Calculated properties

We ran SevenNet-0 (machine-learned potential) on the (110) face of C₂HfNb (No. 123) (4.6 Å film) and found that its surface energy σ is 1.49 J/m^2. When the (11-20) surface of TaNbCN (R3m) (9.4 Å film) is calculated with DFT (PBEsol), the avg. NN distance rNN is 2.101 Å, the slab thickness d between the centres of the outermost atoms is 7.791 Å and the shortest interatomic distance is 2.031 Å. We ran PBE+D3 on ordered Al₀.₂₅Ga₀.₇₅Sb (No. 215) and found that its Hill shear modulus is 30.61 GPa, its isotropic Young's modulus in the Voigt–Reuss–Hill (VRH) scheme is 76.65 GPa, its GaSb–AlSb mixing energy (F4̄3m endmembers as reference) is 3.120 meV atom⁻¹, its νH is 0.252, its HV (empirical estimate) is 4.622 GPa and its longitudinal sound velocity vl (polycrystalline) is 4.279 km/s. When the neutral point defect V_Cd in ordered Cd₀.₅Zn₀.₅S (No. 160) (28-atom cell) is calculated with DFT (PBEsol), the average outward displacement of the defect's nearest neighbors is -0.229 Å and the largest atomic shift in the host crystal is 0.304 Å. We ran DFT (PBEsol) on GeIrPtSi (No. 26) and found that its mean density of states in a window of roughly ±0.4 eV centred on EF is 0.181 states/eV per atom. We ran DFT (PBEsol) on the (100) face of Al₃PSb₂ (No. 44) (8.4 Å film) and found that its EA is 4.31 eV. When the point defect Hf_Ta (site 1 of 3) in C₇Ta₅Zr₂ (No. 2) (1 in 10) is calculated with PET-OMat-S (machine-learned potential), the energy of substitution is -0.92 eV. When the neutral point defect Inᵢ in ordered InSe₀.₅S₀.₅ (No. 164) (32-atom cell, from the pure elements) is calculated with PBE+D3(BJ) (remark: doubtful), the E_f is 1.22 eV. When ordered Hf₀.₂₅Zr₀.₇₅N (No. 164) is calculated with DFT (PBE) (remark: doubtful: it includes the strain energy of another functional's geometry), the ΔHf is -1.74 eV atom⁻¹. When L10 NiPt (P4/mmm) is calculated with revPBE, the net magnetic moment μ is 0.56 μB/atom. As measured, NiPt (disordered, Fm-3m) has a saturation moment per atom of 0.25 μB (disordered, vibrating sample magnetometer). We ran DFT (r2SCAN) on the point defect Ti_Sc in hexagonal Laves phase Ru₂Sc (8.33% Ti) and found that its mean density of states in a window of roughly ±0.4 eV centred on EF is 0.961 states/eV per atom. When the point defect Cl_F (next to 2 Co and 1 Mn) in CoF₄Mn (No. 35) (1 in 16) is calculated with LDA+U, the total spin magnetic moment of the cell is 0.000 μ_B and the largest on-site spin moment is 4.667 μ_B. When the (110) surface of vacancy-ordered double perovskite Cs2PtBr6 (Fm-3m) (7.5 Å film) is calculated with DFT (r2SCAN), the calculated minimum direct band gap is 1.887 eV. When bulk Cs2PtBr6 (Fm-3m) is measured, the optical gap is 1.88 eV (powder). When the (11-20) surface of BeCdHgSe3 (P3m1) (8.1 Å film) is calculated with DFT-LDA (remark: doubtful: it includes the strain energy of another functional's geometry), the surface energy σ is 0.27 J/m^2. When the (110) face of zinc-blende aluminum antimonide (10.9 Å film) is calculated with DFT (r2SCAN), the ionization energy is 5.07 eV. Experimentally, the (110) surface of AlSb (F-43m) has an ionisation energy of 5.22 eV ((110) face). We ran DFT-LDA on the (110) face of NbSi₄Ti (No. 22) (8.4 Å film) (remark: doubtful: it includes the strain energy of another functional's geometry) and found that its surface energy σ is 2.70 J/m^2. We ran rVV10 on Ag substituting for Ru (site 1 of 2) in WMoRu6 (P-6m2) (16.7% Ag) and found that its mean density of states in a window of roughly ±0.4 eV centred on EF is 0.793 states/eV per atom. When HgSe₄TeZn₄ (No. 44) is calculated with SevenNet-l3i5 (machine-learned potential), the ΔHf is -0.55 eV atom⁻¹. We ran HSE06@PBE on the (112̄0) face of wurtzite zinc sulfide (7.6 Å film) and found that its EA is 3.09 eV. Experimentally, ZnS (zincblende, F-43m) has an electron affinity of 3.9 eV. We ran DFT (PBEsol) on the (010) face of Cd₂Pb₃Se₅ (No. 12) (9.0 Å film) and found that its ionization energy is 4.63 eV. When the point defect P_O (next to 1 Ta) in O₈ScTa₂Y (No. 3) (1 in 16) is calculated with DFT (PBE), the length of lattice vector a is 5.138 Å, the cell parameter along the b axis is 5.814 Å, the lattice constant c is 5.219 Å, the mean dopant–nearest-neighbour distance is 2.455 Å and the relative change in volume per atom is 3.390 %. When As₃Ga₄N (No. 121) is calculated with DFT (PBE), the length of lattice vector a is 5.466 Å, the lattice constant c is 10.75 Å, the crystallographic density Dx is 5.352 g/cm^3, the avg. NN distance rNN is 2.201 Å and the average nearest-neighbor distance for gallium atoms is 2.033 Å. We ran DFT-LDA on TaMoSe4 (Cm) and found that its mean density of states in a window of roughly ±0.4 eV centred on EF is 0.559 states/eV per atom. When the neutral point defect Liᵢ in Cl₅KSn₂ (No. 69) (32-atom cell, from the pure elements) is calculated with DFT (r2SCAN) (remark: doubtful: it includes the strain energy of another functional's geometry), the E_f is -1.08 eV.